When In4AuCu in P4/mmm is calculated with optB88-vdW, the V/N is 23.4 A^3/atom.
We ran LDA on NiMoW2 in P4/mmm and found that its V/N is 14.0 A^3/atom.
When Sn2Cu2As3Sb in C2 is calculated with BEEF-vdW, the V/N is 26.7 A^3/atom.
We ran PET-OMat-S (machine-learned potential) on Zn3Mg4O7 in I4/mmm and found that its V/N is 9.9 A^3/atom.
We ran HSE06 on MgGaAl in I4mm and found that its V/N is 18.4 A^3/atom.
We ran PBEsol on SnAlMn in I4mm and found that its V/N is 15.1 A^3/atom.
When Zr2B in R-3m is calculated with LDA, the V/N is 16.1 A^3/atom.
When bismuth arsenate in Pbcn is calculated with PBEsol, the V/N is 13.1 A^3/atom. Measurements on BiAsO4 (P21/c) find a volume of 13.35 Å³/atom (diffraction).